Calculations on hafnium on the zinc site in wurtzite ZnTe (substitution level 1/18) with HSE06 yield a computed widest DOS gap near the Fermi level EF of 1.567 eV, a computed energy gap between occupied and unoccupied states of 0.430 eV, a total magnetic moment per cell of 2 Bohr magnetons and a highest spin moment of any atom of 1.100 Bohr magnetons. Experimentally, ZnTe (P63mc) has a band gap of 2.3 eV (nanostructure, micro-photoluminescence of single nanowires at room temperature).

With r²SCAN, we obtain for lithium on the zinc site in Pt2PdZn4 (I4/mmm, No. 139) (substitution level 1/16) a unit-cell edge length a of 6.152 Å, a unit cell dimension c of 5.696 Å, an average nearest-neighbor distance at the 12-coordinate dopant site of 2.792 Å and a ΔV_atom/V_atom of -0.330 %.